Simulation summary

crystal, space group, case, method, remark, result, experimental value
TbNi₉Al₂, I4₁/amd, -, PBE, 4f levels left out, "calculated gap between occupied and unoccupied bands at the sampled k-points (may overestimate the band gap, reported as 0 below 0.1 eV) 0.00 eV", -
zinc-blende CdTe, -, -, WC, without LO-TO splitting, highest Γ-point phonon frequency 142 cm^-1, highest zone-centre phonon = 141 cm⁻¹ (Raman scattering)
MnFePtNi₉, Amm2, +1.5% uniaxial strain along [100], PBEsol, -, net magnetization 1.00 μB/atom, -
AgGaO₂, P3m1, -, PBE, -, cell volume per atom 14.0 Å³ per atom, "AgGaO2 (Pna21): volume = 13.59 Å³/atom (293 K, diffraction)"